Calculated properties

With PBEsol, we obtain for Cu2InAlSe4 [I-4, no. 82] (uniaxially strained by +3% along [100]) a strain energy Es of 2.822 meV per atom and a stress along the uniaxial loading direction (positive for tension) of 1.391 GPa.

Calculations on Zn2SnGeO6 [R3, no. 146] ((0001) biaxial strain, ε = +0.75%) with rigid-ion Morse (force field) yield a volume of 11 Å3/atom.

Calculations on CrFeCl4 [Cm] with rev-vdW-DF2 yield a density of 3.286 g/cm³, an average nearest-neighbour interatomic distance of 2.417 angstrom, a cell parameter a of 6.296 angstrom, a lattice parameter b of 3.458 angstrom, a cell length c of 11.60 angstrom and a cell angle beta (conventional cell) of 92.94 °.

Calculations on MnSbTe3 [C2/m, no. 12] with PBE yield a largest on-site spin moment of 2.957 μ_B.

With r2SCAN, we obtain for Tl2PbO3 [Cmcm, no. 63] a volume of 20 Å3/atom.

With PBE, we obtain for TaNb2VO10 [Pm, no. 6] (uniaxially strained by -2.4% along [010]) a cell parameter a of 4.004 angstrom, a lattice parameter b of 3.702 angstrom, a cell length c of 12.93 angstrom, a density of 5.006 g/cm³, an average nearest-neighbour interatomic distance of 1.823 angstrom and a shortest Ta nearest-neighbour distance of 1.841 angstrom.

Calculations on TiMoN2 [P-6, no. 174] (uniaxially strained by -1.5% along [1-100]) with PBEsol yield a cell length c of 5.541 angstrom, a density of 7.033 g/cm³, an average nearest-neighbour interatomic distance of 2.000 angstrom, a shortest Mo nearest-neighbour distance of 1.957 angstrom, a maximum first-shell bond length around molybdenum of 2.096 angstrom and an average transverse strain of 0.396 %.

Calculations on CaCuOS [Pmmm, no. 47] with PBEsol yield an average electron speed at the Fermi level of 5.678 10⁵ m/s.

Calculations on ordered Si0.5Ge0.5O2 [Cmmm, no. 65] with HSE03 yield a calculated bandgap energy of 4.4 eV.

With HSE06@PBE, we obtain for 6H-cadmium iodide [P-3m1, no. 164] a calculated min. direct gap of 3.136 eV. In experiments on CdI2 (P63mc), the smallest direct gap is 3.8 eV (at an unstated temperature, by optical reflectivity, on a single crystal).

With PET-OMat-S+D3(BJ) (machine-learned potential), we obtain for In2Ga2AsSb3 [Cm, no. 8] ((001) biaxial strain, ε = +1%) a volume of 31 Å3/atom.

With PBE, we obtain for Ir3Ag2Cu [P3m1] a formation energy of 0.2 eV per atom.

Calculations on HfSn2GeO8 [Cmm2, no. 35] (uniaxially strained by +3% along [100]) with r2SCAN yield a calculated min. direct gap of 2.540 eV.

Calculations on a freestanding sheet of ordered SnS1.5Se0.5 (+3% uniaxial strain along the shortest lattice vector) with PBEsol yield a strain energy Es of 6.653 meV per atom and a uniaxial stress (tension positive) of 1.784 N/m.

With PBE, we obtain for t-zirconia (ε_biax = +3.6% in the (001) plane, all other strains zero) an average nearest-neighbour interatomic distance of 2.110 angstrom, a shortest Zr nearest-neighbour distance of 2.110 angstrom and a maximum first-shell bond length around zirconium of 2.110 angstrom.

With PBE+U, we obtain for AgCdVO4 [Pnma, no. 62] a volume of 14 Å3/atom. In experiments on it, the volume is 13.29 Å³/atom (diffraction).

Calculations on NaInS2 [Pna2_1, no. 33] with r2SCAN yield a calculated bandgap energy of 2.6 eV. In the lab, NaInS2 (R-3m) shows a band gap of 2.3 eV.

Calculations on Pb3SSe2 [Immm] with PBEsol yield a calculated min. direct gap of 0.348 eV.

Calculations on MgHgH3F [Amm2, no. 38] (external pressure of 2 GPa) with PW91 yield a calculated bandgap energy of 0.6 eV.

With SevenNet-0 (machine-learned potential), we obtain for ZrNb3O8 [P2/m, no. 10] a volume of 13 Å3/atom.

With PBE, we obtain for ordered Ga0.5Al0.5N [P3m1, no. 156] ((0001) biaxial strain, ε = +1.5%) a calculated min. direct gap of 2.363 eV.

Calculations on GaAl4PAs4 [R3m, no. 160] (ε_biax = +2% in the (0001) plane, all other strains zero) with r2SCAN yield a strain energy Es of 10.51 meV per atom and a half-trace of the in-plane stress tensor (compression negative) of 3.593 GPa.

Calculations on WAl4 [I4/m, no. 87] with WC yield an electronic density of states near the Fermi level (within about 0.2 eV) of 0.519 states/eV per atom.

Calculations on a freestanding sheet of ordered Hf0.75Ti0.25Se2 with GLLB-SC yield an electron effective mass m* of 0.46 mₑ.